According to r2SCAN+rVV10, trigonal Ge3TeSe2 (space group P-3m1, no. 164) has an average volume per atom of 25.2 Å3/atom.
At the r2SCAN+rVV10 level, monoclinic Ga2BaAs2 (space group P2/m, no. 10) shows an average volume per atom of 25.6 Å3/atom. Experimentally, Ga2BaAs2 (P21/c) has a volume of 25.62 Å³/atom (200 K, diffraction).
At the r2SCAN level, Mn2Ir (space group P4/mmm) shows an average volume per atom of 13.9 Å3/atom.
At the r2SCAN level, B2 FeV shows an average volume per atom of 12.6 Å3/atom. In experiments on FeV (Pm-3m), the volume is 12.32 Å³/atom (diffraction).